tetragonal spinel LiZnNbO4 (space group P4322) / PBE+D3 / electronic contribution to the dielectric constant: 4.55
B2 NiTi / r²SCAN+D3 / aggregate shear modulus: 35.1 GPa / E_iso: 99.0 GPa / isotropic Poisson ratio ν: 0.409 / elastic modulus C11: 209 GPa / elastic modulus C12: 167 GPa / elastic modulus C13: 167 GPa; vs lab value: Young's modulus = 83 GPa (austenite), Poisson's ratio = 0.33 (austenite, typical value for wire), C11 = 180 GPa (B2), C12 = 150 GPa (B2); NiTi (phase not stated): shear modulus = 27 GPa (parent (austenite) phase)
Na3Li(SO4)2·6H2O (space group R3c) / optB88-vdW / atomic volume: 9.6 Å³/atom
Li2In2SiS6 (space group Cc), on the r2SCAN structure / B3LYP / calculated band gap: 3.56 eV; vs lab value: band gap = 3.61 eV (powder)
Cu2MgSiS4 (space group Pmn21) / HSE06 / atomic volume: 19.0 Å³/atom; vs lab value: volume = 18.83 Å³/atom (293 K, diffraction)
SnVRh2 (space group I4/mmm) / r²SCAN0 / m_spin(V): 2.04 μB
PbO-type FeTe / HSEsol / m_spin(Fe): 3.33 μB; vs lab value: ordered moment = 2 μB (for Fe)
Lu7CsSe11 (space group Cmce) / MS2 / unit-cell parameter a: 15.885 Å / lattice constant b: 13.817 Å / unit-cell edge length c: 19.473 Å; vs lab value: a = 15.849, b = 13.858, c = 19.509 Å (293 K, diffraction, on the paper's own axes)